Computed values

Within r2SCAN, triclinic CaGe<sub>2</sub>O<sub>5</sub> (+2% biaxial strain in the (100) plane) (remark: without LO-TO splitting) is found to have a top optical phonon of 840 cm⁻¹.

Within HSE06, PbCuAgGeS<sub>3</sub>Se (P1) (remark: without LO-TO splitting) is found to have a top optical phonon of 388 cm⁻¹.

In experiments on InN (F-43m), the highest zone-centre phonon is 457 cm⁻¹ (film, Raman scattering). Within r2SCAN, hexagonal indium nitride (+3% shear strain between [1-100] and [0001]) (remark: without LO-TO splitting) is found to have a top optical phonon of 573 cm⁻¹.

Within PET-OMat-S (machine-learned potential), Al<sub>5</sub>AsSb<sub>4</sub> (R3m) (remark: without LO-TO splitting) is found to have a top optical phonon of 348 cm⁻¹.

Within PBEsol+D3(BJ), Hg<sub>3</sub>ZnS<sub>4</sub> (R3m) (remark: without LO-TO splitting) is found to have a top optical phonon of 338 cm⁻¹.

CuGeF<sub>6</sub> (P-1) was studied in PBEsol (remark: without LO-TO splitting), where its top optical phonon equals 638 cm⁻¹.

SbI3Br2Cl6 (P-1) was studied in rVV10 (remark: without LO-TO splitting), where its top optical phonon equals 322 cm⁻¹.

BaMgAsBr (P4/nmm) (+2% biaxial strain in the (110) plane, other dimensions held) was studied in PBEsol (remark: without LO-TO splitting), where its top optical phonon equals 258 cm⁻¹.